Simulation summary

compound, space group, case, theory, remark, result, experimental value
Ti3MoC4, I4/mmm, -, BEEF-vdW, -, density of states within about 0.2 eV of the Fermi level 0.308 states/eV per atom, -
Nb₂Co₂GaBi, No. 122, "neutral niobium vacancy, 24-atom cell", optB88-vdW, -, largest spin moment on one atom 0.303 μB, -
Cs2RbInI4, P2/m, "Mg substituting for In, 1 in 4", DFT-HSE06, -, substitution energy 0.70 eV, -
LiSrCrF₆, No. 149, "neutral chromium self-interstitial, 27-atom cell, from the pure elements", DFT-PBEsol, -, formation energy 3.28 eV, -
NaGdSe₂, No. 166, "(112̄0) face, 8.3 Å film", DFT-r2SCAN, -, surface energy 0.76 J/m², -
SrRhCoAs2, I-4m2, "(100) surface, 3.9 Å film", TM, -, work function 4.42 eV, -
Ga2TeSe2, P1, -, DFT-PBEsol, -, hole mass (harmonic mean over directions) 0.264 m_e; energy of mixing from Ga2Se3 and Ga2Te3 in the Cc structure 8.729 meV/atom, -
ordered Ge₁.₅Si₅.₅C, No. 1, "phosphorus incorporated on the carbon sublattice (next to 4 Si), 1 in 4", DFT-r2SCAN, -, substitution energy -1.39 eV, -
V₃C, No. 62, -, r2SCAN+rVV10, -, density of states within about 0.4 eV of the Fermi level 0.749 states/eV per atom, -
In5Ga3Te2Se6, Cm, "sheet, 2 layers", HSE12s+SOC, doubtful, ionization energy 5.89 eV, -
MgRuO₄, No. 13, "(001) face, 7.6 Å film", DFT-HSE06, doubtful, electron affinity 5.98 eV, -
Ni2TeSe3, -, "neutral Te vacancy in a sheet, 36-atom cell, from the pure elements", DFT-PBEsol, -, formation energy 0.31 eV, -
ZrS₂, No. 11, "(100) face, 19.2 Å film", HISS, -, ionization energy 6.99 eV, "ZrS2 (P-3m1): ionisation energy = 6.9 eV (single crystal, (001) face, photoemission threshold)"
orthorhombic CuGeO₃, -, "2D form, 1 layer", LDA+U, not the ground state, ionization energy 7.13 eV, -
AgTaF6, P42/mcm, "Zr substituting for Ta, 1 in 4", DFT-PBEsol, -, theoretical widest gap near the Fermi level 3.599 eV; theoretical gap between filled and empty levels 0.000 eV, -
La₂CuZn₄Ga₃, No. 115, "neutral gallium vacancy (5-fold site), 30-atom cell, from the pure elements", DFT-HSE06, doubtful: it includes the strain energy of another functional's geometry, formation energy 1.89 eV, -
RuNi₃Al₄, No. 65, "gold incorporated on the ruthenium sublattice, 1 in 4", DFT-r2SCAN, -, lattice constant a 5.779 Å; lattice constant b 8.285 Å; lattice constant c 4.124 Å; mean distance from the doped site to its 14 nearest neighbours 2.726 Å; change in volume per atom 1.340 %, -
MgMoF₆, No. 148, "tantalum incorporated on the molybdenum sublattice, 1 in 4", DFT-PBEsol, "doubtful: the average over energy may be far from the value at the Fermi level itself, and can even change the other way", density of states within about 0.4 eV of the Fermi level 0.512 states/eV per atom; spin polarisation near the Fermi level 70.89 %, -
Yb₂CN₂O₂, No. 164, "boron incorporated on the carbon sublattice, 1 in 4", r2SCAN+SOC, doubtful: it includes the strain energy of another functional's geometry, substitution energy 0.65 eV, -
W3Mo2S6Se4, Cm, -, rVV10, doubtful, electron effective mass 0.67 electron masses, -
YScPd₂, No. 225, "(110) face, 7.1 Å film", DFT-HSE06, -, theoretical band gap 0.00 eV, -
InAlPAs, No. 8, "(010) face, 10.2 Å film", DFT-r2SCAN, -, ionization energy 5.52 eV, -
Au2Cu3In, P-62m, "(10-10) surface, 8.5 Å film", DFT-PBEsol, -, theoretical band gap 0.00 eV, -
NbCl₃Br, No. 12, -, rev-vdW-DF2, -, formation energy -1.41 eV per atom, -